MgCd2Zn2Te5 (R3m) by PET-OMat-S+D3(BJ) (machine-learned potential) -> incompressibility 42 GPa
Mg8TeS3Se4 (R-3m) by PET-OMAD-S (machine-learned potential) -> incompressibility 64 GPa
ordered Ba0.5Sr0.5 (Pm-3m) by GGA-PBE -> incompressibility 10 GPa
ordered GaSb0.75As0.25 (P-43m) by GGA-PBE -> incompressibility 48 GPa
Zn3SeTe2 (P3m1) by Stillinger-Weber (force field) -> incompressibility 69 GPa
zinc-blende SiC by PET-OMat-S (machine-learned potential) -> incompressibility 211 GPa; vs observed: bulk modulus = 224 GPa (β (cubic))
FeNi3Si2 (Amm2) by PET-OMat-S (machine-learned potential) -> incompressibility 176 GPa
Lu2PBi (R-3m) by MACE-MPA-0 (machine-learned potential) -> incompressibility 71 GPa
Y2ScAlN4 (R3m) by PET-OMAD-S (machine-learned potential) -> incompressibility 185 GPa
Sn2GeSi3N8 (Pm) by PET-OMat-S (machine-learned potential) -> incompressibility 133 GPa
Zr2RuPtNi2Si4 (C222) by MACE-MPA-0 (machine-learned potential) -> incompressibility 184 GPa
K5Ca2P3 (I4/mmm) by MACE-MPA-0+D3(BJ) (machine-learned potential) -> incompressibility 27 GPa
Zr4O4Te3S (R3) by GGA-PBE -> incompressibility 111 GPa
InGaAlP3 (Cm) by PET-OMat-S (machine-learned potential) -> incompressibility 72 GPa
Ni3Al4 (C2/m) by EAM (force field) -> incompressibility 135 GPa
Ir4PdPtNi2Si8 (Cm) by SevenNet-l3i5 (machine-learned potential) -> incompressibility 163 GPa
AlInGaAs3 (Cc) by GFN1-xTB (tight binding) -> incompressibility 54 GPa
AgSe3 (Im-3m) by PET-OMAD-S (machine-learned potential) -> incompressibility 71 GPa
AlInGaTe2S2 (Pm) by PET-OMat-S (machine-learned potential) -> incompressibility 23 GPa
zinc-blende GaP by PET-OMat-S (machine-learned potential) -> incompressibility 75 GPa; vs observed: bulk modulus = 88.7 GPa
Mg4SiGe3N8 (P1) by PET-MAD-S 1.6 (machine-learned potential) -> incompressibility 162 GPa
Se (C2) by PET-OMat-S+D3(BJ) (machine-learned potential) -> incompressibility 25 GPa; vs observed: Se (phase not stated): bulk modulus = 9.1 GPa (298 K, isothermal)
Pd2SeO (Fmmm) by MACE-MPA-0 (machine-learned potential) -> incompressibility 101 GPa
Nb2VCN2 (I4/mmm) by PET-OMat-S (machine-learned potential) -> incompressibility 262 GPa